Formula, Space group, Method, Heat of formation [eV/atom], measured
K2PbBe2F8, R-3m, r2SCAN+rVV10, -3.3, -
nickel orthotellurate (Ni3TeO6), "R3, no. 146", r²SCAN, -1.2, "formation enthalpy = -1265 kJ/mol (powder, 298 K, transpiration vapour pressure)"
Ho2HgO4, "C2/m, no. 12", r²SCAN, -2.9, -
LaPdPb, "P-62m, no. 189", r²SCAN, -0.9, -
MgTiPt2, Fm-3m, r²SCAN, -0.9, -
zinc-blende ZnSe, F-43m, HSE, -0.9, "formation enthalpy = -160 kJ/mol (298 K, thermochemical tables)"
SrPd4Pb2, "I4/mcm, no. 140", r²SCAN, -0.5, -
AgS2, Pa-3, r2SCAN+rVV10, -0.1, -